DFT results

Within r2SCAN+D3(BJ), C₆H₁₂N₂PdS₄ (P1̄) (at 4.5 GPa) is found to have a volume per atom of 9.1 Å³/atom.
Within DFT (PBEsol), Ga₂Al₄P₃As₃ (Pm) (ε_biax = -1% in the (001) plane) is found to have a volume per atom of 21.2 Å³/atom.
Within PET-MAD-S 1.6 (machine-learned potential), TiRuRhAl (F4̄3m) (ε_biax = +1.2% in the (110) plane) is found to have a volume per atom of 14.1 Å³/atom.
Within DFT (PBEsol), TaAu₅ (P4/mmm) (+0.75% [100] uniaxial strain) is found to have a volume per atom of 17.3 Å³/atom.
ordered Pb₂SnS₁.₅Se₁.₅ (Cm) was studied in MACE-MPA-0 (machine-learned potential), where its volume per atom equals 28.3 Å³/atom.
Mg₂Ni (Fm3̄m) was studied in DFT (PBEsol), where its volume per atom equals 18.7 Å³/atom. Measurements on Mg2Ni (P6222) find a volume of 17.25 Å³/atom (diffraction).
Within PET-OMat-S (machine-learned potential), TiSn₃S₆Se₂ (C2) is found to have a volume per atom of 24.3 Å³/atom.
C6H3Cl3 (C2/c) (at 4 GPa) was studied in rVV10, where its volume per atom equals 11.9 Å³/atom.
Within DFT (PBEsol), La2YMn4Sn4 (Immm) (at 2 GPa) (remark: not the ground state) is found to have a volume per atom of 21.5 Å³/atom.
Nb₂TiMo (P4/mmm) (+1% [001] uniaxial strain) was studied in DFT-LDA, where its volume per atom equals 16.2 Å³/atom.
Within DFT (r2SCAN), Ba₃In₂As₂P₂ (Cm) is found to have a volume per atom of 31.0 Å³/atom.
Within DFT (PBEsol), TiMoIr₂Co₄ (Amm2) is found to have a volume per atom of 12.2 Å³/atom.